First-principles data

According to r²SCAN, a (1 0 0)-oriented surface of copper iridium sulfide CuIrS₂ (space group P2/m) (5.9 Å slab) has an electron affinity of 3.7 eV.
According to vdW-DF-cx, Ni-site Co (site 1 of 2) in Hf-Mo-Ni compound HfMoNi₆ (space group P6̄m2) (1 of 18 replaced) (remark: doubtful: it includes the strain energy of another functional's geometry) has a substitution energy of 0.1 eV.
At the optPBE-vdW level, a neutral Cu-on-Zr antisite in zirconium copper gallium germanide ZrCuGaGe (space group P4/nmm) (32-atom host supercell) shows a density of states within about 0.4 eV of the Fermi level of 0.483 states/eV per atom.
According to r²SCAN, the Li-Zn-Ag compound LiZn₇Ag₆ (space group Amm2) has a density of 8.658 g/cm³, a mean distance to the nearest neighbour of 2.683 Å, a lattice constant a of 4.420 Å, a lattice constant b of 4.419 Å, a lattice constant c of 21.84 Å and a mean distance from Li to its 14 nearest neighbours of 2.851 Å.
At the HISS level, a neutral Pb monovacancy in a sheet of calcium lead bromide CaPb₂Br₆ (27-atom host supercell) shows an ionization potential of 7.8 eV.
At the GGA-PBEsol level, MoRu4Ni3 (space group Pmm2) shows a bulk modulus of 287 GPa.
In the lab, MgV2O4 (tetragonally distorted spinel, I-4m2) shows an ordered moment of 0.47 μB (for V, neutron diffraction). According to vdW-DF-cx, the magnesium vanadium oxide MgV₂O₄ (space group P3m1) has a density of states within about 0.4 eV of the Fermi level of 0.568 states/eV per atom, a spin polarisation near the Fermi level of 84.59 % and a largest spin moment on one atom of 1.906 μB.
According to r²SCAN, a (1 1 0)-oriented surface of Mg-La-Y-Al compound MgLaYAl (space group F4̄3m) (10.6 Å slab) has a theoretical band gap of 0.0 eV.
At the r²SCAN level, the Zr-Ti-Rh compound Zr₂TiRh₃ (space group Immm) shows a volume of 17 Å³ per atom.
According to HSE, a slab cut parallel to the (010) plane of scandium aluminate (slab thickness of about 8 Å, indexed in the ordered cell, Sc atoms nearest the surface replaced with In) has a theoretical smallest direct gap of 3.152 eV.
According to r²SCAN, the (101̄0) Pb₂K₂Ge₂O₇ surface (space group P3̄) (10.0 Å slab) has an ionization potential of 4.9 eV.
According to optB88-vdW, O-site N (site 3 of 3) in LiRb₂AsO₄ (space group Cmc2₁) (1 of 24 replaced) (remark: doubtful: it includes the strain energy of another functional's geometry) has a substitution energy of 4.7 eV.
According to MACE-MPA-0 (machine-learned potential), Zr3AuC (space group Cmcm) has a volume of 18 Å³ per atom.
According to MACE-MPA-0 (machine-learned potential), ordered ScTa₀.₅Nb₀.₅O₄ (space group Immm) has a formation energy of -3.2 eV per atom.
At the HSE level, the V-Ru compound V₂Ru (space group P3̄m1) (remark: doubtful: the average over energy may be far from the value at the Fermi level itself, and can even change the other way) shows a density of states within about 0.4 eV of the Fermi level of 0.391 states/eV per atom.
At the r²SCAN level, Ni-site Cu in magnesium nickel phosphide MgNi₂P₂ (space group I4/mmm) (1 of 10 replaced) shows a density of states within about 0.4 eV of the Fermi level of 0.378 states/eV per atom.